DFT results

Formula & Space group & System & lab value & Theory & Remark & Theoretical band gap [eV] \\
\hline
Sr$_3$CaSe$_8$ & P2, #3 & +0.8% axial strain in the [001] direction & - & HSE06 & - & 1.5 \\
Mo$_2$RuNi & Pmmm, #47 & - & - & HSE06 & - & 0.0 \\
ZnV$_2$O$_6$ (zinc metavanadate) & C2, #5 & - & optical gap 2.09 eV (from a Tauc plot for an indirect gap, at an unstated temperature, by diffuse reflectance, on a powder) & DD-RSH-CAM & doubtful: this method may have relaxed the cell to another structure than the given one & 5.6 \\
NbAs2 & C2/m & +1.5% biaxial strain in the (100) plane & unstrained NbAs2 (C2/m): band gap 0 eV (a metal, no gap) & HISS+SOC & - & 0.0 \\
TiRhCuSi$_2$ & I$\bar{4}$m2, #119 & in the unit cell of ZrRhCuSi$_2$ & - & revTPSS & - & 0.0 \\
Nb$_4$Si$_3$GeS$_4$ & I$\bar{4}$2m, #121 & - & - & HSE06 & - & 0.0 \\
Cd2SnPbPSb3 & P1 & - & - & LAK & - & 0.0 \\
CaCu$_2$SiSe$_4$ & I$\bar{4}$2m, #121 & in the unit cell of CaCu$_2$SiS$_4$ & - & HSEsol & - & 2.1 \\
Al$_4$Se$_3$S$_3$ & P1, #1 & - & - & HSE06 & - & 3.2 \\
Mg$_6$Ga$_3$Si$_2$Ge & C2, #5 & (001) plane strained biaxially by -1.6% & - & HSE06 & - & 0.0 \\
Zn2C & P63/mmc & - & - & WC & - & 0.0 \\
Hf$_2$SnS$_3$Se$_3$ & P3m1, #156 & - & - & r2SCAN+D3(BJ) & - & 0.5 \\
InAl3Sb2As2 & Cm & +1.6% biaxial strain in the (010) plane, other dimensions held & - & r2SCAN & - & 0.2 \\
Cd$_3$ZnS$_3$Se & Pm, #6 & - & - & CAM-B3LYP+SOC & - & 4.5 \\
Na$_2$HgCl$_4$ (sodium tetrachloromercurate) & Cmmm, #65 & - & - & DD-RSH-CAM & - & 5.7 \\
chalcopyrite cadmium germanium phosphide & - & - & band gap 1.72 eV (chalcopyrite, 298 K, direct) & HSE06 & - & 1.7 \\
hexagonal LiO & P63/mmc & -1.5% uniaxial strain along [11-20], other dimensions held & unstrained LiO (P63/mmc): optical gap 3.0 eV (powder, 295 K, UV/Vis diffuse reflectance) & PBEsol & - & 2.1 \\
SrAu$_2$CuSn & I$\bar{4}$m2, #119 & - & - & HSE06 & - & 0.0 \\
BaSr2NbSn2O9 & P3m1 & - & - & HSE06 & doubtful: a missing or small moment may come from starting with too little spin, or none & 0.0 \\
InAl$_2$N$_3$ & P3m1, #156 & +3% axial strain in the [0001] direction & - & DD-RSH-CAM & - & 2.3 \\
MgZnO2 & R-3m & - & MgZnO2 (alloy, P63mc): band gap 4.5 eV (film) & optB86b-vdW & - & 2.7 \\
MgZn$_2$O$_3$ & I4/mmm, #139 & (001) plane strained biaxially by +2.25% & MgZn2O3 (alloy, P63mc): band gap 3.99 eV (film, optical transmission) & DD-RSH-CAM & - & 4.5 \\
RbCdBiBr$_3$Cl$_3$ & P1, #1 & - & - & rev-vdW-DF2 & - & 3.7 \\
GeSi$_3$ & R$\bar{3}$, #148 & (0001) plane strained biaxially by +1% & - & HSE12s & - & 0.0 \\